Ba3LaO4 (P-1), S substituting for O (next to 4 Ba and 2 La), 1 in 16
functional: DFT-r2SCAN
lattice parameter a: 3.855 Å
lattice parameter b: 6.734 Å
unit-cell parameter c: 6.748 Å
average of the 6 shortest interatomic distances from the doping site: 2.923 Å
volume change per atom: 3.419 %

MoZr2HfN4 (P3m1, no. 156), P-on-N substitution (next to 3 Hf and 3 Mo), 1 in 16
functional: DFT-r2SCAN
lattice parameter a: 3.147 Å
unit-cell parameter c: 11.02 Å
average of the 6 shortest interatomic distances from the doping site: 2.478 Å
volume change per atom: 3.666 %

copper selenophosphate (Pmn21, no. 31), Ni-on-P substitution, 1 in 4
functional: DFT-r2SCAN
lattice parameter a: 7.672 Å
lattice parameter b: 6.637 Å
unit-cell parameter c: 6.373 Å
average of the 4 shortest interatomic distances from the doping site: 2.277 Å
volume change per atom: -0.561 %

TiZrSe4 (P2/m, no. 10)
functional: r²SCAN+rVV10
lattice parameter a: 6.112 Å
lattice parameter b: 3.674 Å
unit-cell parameter c: 6.369 Å

Pd6ScMg (P4/mmm, no. 123)
functional: DFT-r2SCAN
lattice parameter a: 3.960 Å
unit-cell parameter c: 7.885 Å

α-strontium metatantalate
functional: DFT-r2SCAN
lattice parameter a: 11.04 Å
lattice parameter b: 7.638 Å
unit-cell parameter c: 5.625 Å
expt.: a = 11.013, b = 7.632, c = 5.621 Å (diffraction, on the paper's own axes)

ZnSnAsSb (Cc), Ga substituting for Zn, 1 in 8
functional: DFT-r2SCAN
lattice parameter a: 8.648 Å
lattice parameter b: 8.661 Å
unit-cell parameter c: 7.490 Å
average of the 4 shortest interatomic distances from the doping site: 2.588 Å
volume change per atom: 1.088 %

calcium titanate-type magnesium aluminium oxide, Pt-on-Mg substitution, 1 in 6
functional: DFT-HSE06
lattice parameter a: 2.782 Å
lattice parameter b: 9.192 Å
unit-cell parameter c: 9.506 Å
average of the 6 shortest interatomic distances from the doping site: 2.229 Å
volume change per atom: 2.307 %

Ga5Ni4Ru (P4/mmm, no. 123)
functional: DFT-r2SCAN
lattice parameter a: 2.954 Å
unit-cell parameter c: 14.07 Å
density: 9.257 g/cm^3
mean nearest-neighbor separation: 2.511 Å
shortest interatomic contact: 2.497 Å

CoSr3C3N3 (P63/m, no. 176)
functional: DFT-HSE06
lattice parameter a: 8.661 Å
unit-cell parameter c: 5.401 Å
density: 3.784 g/cm^3
mean nearest-neighbor separation: 1.676 Å
shortest interatomic contact: 1.228 Å

BiInRbH (P3m1, no. 156)
functional: DFT-HSE06
lattice parameter a: 4.733 Å
unit-cell parameter c: 6.531 Å
density: 5.377 g/cm^3
mean nearest-neighbor separation: 2.367 Å
mean In NN distance: 1.832 Å

Al7P4As3 (Cm, no. 8), Si-on-As substitution (site 1 of 3), 1 in 6
functional: DFT-r2SCAN
lattice parameter a: 17.30 Å
lattice parameter b: 3.900 Å
unit-cell parameter c: 9.664 Å
average of the 4 shortest interatomic distances from the doping site: 2.444 Å
volume change per atom: 0.221 %

GaCu2AuTe4 (I-42m, no. 121), Cd-on-Ga substitution, 1 in 4
functional: DFT-r2SCAN
lattice parameter a: 6.055 Å
unit-cell parameter c: 12.03 Å
average of the 4 shortest interatomic distances from the doping site: 2.806 Å
volume change per atom: 1.032 %

In5AlAs6 (P-1)
functional: DFT-r2SCAN
lattice parameter a: 3.956 Å
lattice parameter b: 7.980 Å
unit-cell parameter c: 8.896 Å

Ti3RhPt2 (P4/mmm)
functional: DFT-r2SCAN
lattice parameter a: 2.841 Å
unit-cell parameter c: 11.22 Å
density: 11.67 g/cm^3
mean nearest-neighbor separation: 2.729 Å
average distance d_avg from Rh to the 12 nearest atoms: 2.733 Å

Ag3Pt (P-6m2, no. 187), Ni-on-Pt substitution, 1 in 9
functional: DFT-r2SCAN
lattice parameter a: 2.824 Å
unit-cell parameter c: 9.528 Å
average of the 12 shortest interatomic distances from the doping site: 2.817 Å
volume change per atom: -0.631 %